According to r2SCAN meta-GGA, Ag3RbS2 [P-4m2] (at 0.5 GPa) (remark: without LO-TO splitting) has a highest Γ-point phonon frequency of 243 cm⁻¹. According to PET-OMAD-S (machine-learned potential), Li3Te2 [P-3m1] (remark: without LO-TO splitting) has a highest Γ-point phonon frequency of 325 cm⁻¹. According to MACE-MPA-0 (machine-learned potential), Ta2W3Mn [R-3m] (on the lattice of Ta2V3Mn) (remark: without LO-TO splitting) has a highest Γ-point phonon frequency of 331 cm⁻¹. According to DFT (PBEsol), Co3Ga [Fm-3m] (remark: doubtful; without LO-TO splitting) has a highest Γ-point phonon frequency of 266 cm⁻¹. According to HSE06 hybrid DFT, LuSbS [I4/mmm] (remark: without LO-TO splitting) has a highest Γ-point phonon frequency of 283 cm⁻¹. At the DFT (PBEsol) level, AuInTe2 [P1] (+1.6% biaxial strain in the (001) plane) (remark: without LO-TO splitting) shows a highest Γ-point phonon frequency of 181 cm⁻¹. According to HSE06 hybrid DFT, B4PAsSb2 [R3m] (-1% uniaxial strain along [11-20]) (remark: without LO-TO splitting) has a highest Γ-point phonon frequency of 782 cm⁻¹. According to Stillinger-Weber (force field), Cd2Zn3S2Se3 [R3m] (remark: without LO-TO splitting) has a highest Γ-point phonon frequency of 428 cm⁻¹. According to DFT (PBEsol), ZrHfCN [I-4m2] (remark: without LO-TO splitting) has a highest Γ-point phonon frequency of 599 cm⁻¹. At the vdW-DF2 level, BaMgAsBr [P4/nmm] (remark: without LO-TO splitting) shows a highest Γ-point phonon frequency of 260 cm⁻¹. At the PET-OMAD-S (machine-learned potential) level, LiIn2SbTe2 [I-4m2] (+1.5% biaxial strain in the (110) plane) (remark: without LO-TO splitting) shows a highest Γ-point phonon frequency of 314 cm⁻¹. At the DFT-LDA level, BiSeBr (bismuth selenobromide) [P21/m] (on the lattice of BiTeBr) (remark: without LO-TO splitting) shows a highest Γ-point phonon frequency of 175 cm⁻¹. Experimentally, BiSeBr (Pnma) has a highest zone-centre phonon of 180 cm⁻¹ (film, Raman). At the DFT (PBEsol) level, Heusler HfCo2Sn [Fm-3m] (remark: without LO-TO splitting) shows a highest Γ-point phonon frequency of 200 cm⁻¹. According to r2SCAN meta-GGA, AgInCl4 [I-4] (at 1.5 GPa) (remark: without LO-TO splitting) has a highest Γ-point phonon frequency of 319 cm⁻¹. At the DFT (PBEsol) level, hexagonal Pd2Ge [P-62m] (-1% biaxial strain in the (0001) plane) (remark: without LO-TO splitting) shows a highest Γ-point phonon frequency of 250 cm⁻¹. At the DFT (PBEsol) level, BaWSe4 [I41/amd] (-1% biaxial strain in the (001) plane) (remark: without LO-TO splitting) shows a highest Γ-point phonon frequency of 320 cm⁻¹. According to HSE06 hybrid DFT, Zr3InB [Pm-3m] (remark: without LO-TO splitting) has a highest Γ-point phonon frequency of 615 cm⁻¹. At the DFT (PBEsol) level, CsOsF6 (cesium hexafluoroosmate(V)) [R-3m] (remark: without LO-TO splitting) shows a highest Γ-point phonon frequency of 664 cm⁻¹. According to optB88-vdW, BaPdZn2 [R-3m] (+1.2% biaxial strain in the (0001) plane) (remark: without LO-TO splitting) has a highest Γ-point phonon frequency of 182 cm⁻¹. At the rigid-ion Morse (force field) level, CaMnSi2O6 [R-3] (-3% uniaxial strain along [11-20]) (remark: without LO-TO splitting) shows a highest Γ-point phonon frequency of 930 cm⁻¹. At the DFT (PBEsol) level, Ga2AlP2Sb [I-4m2] (at 3 GPa) (remark: without LO-TO splitting) shows a highest Γ-point phonon frequency of 434 cm⁻¹. According to r2SCAN meta-GGA, Cu2SiS3 [Cmc21] (remark: without LO-TO splitting) has a highest Γ-point phonon frequency of 553 cm⁻¹. At the r2SCAN meta-GGA level, Ge9C [R3m] (remark: without LO-TO splitting) shows a highest Γ-point phonon frequency of 636 cm⁻¹. At the r2SCAN meta-GGA level, Os3Al [Fm-3m] (remark: without LO-TO splitting) shows a highest Γ-point phonon frequency of 304 cm⁻¹.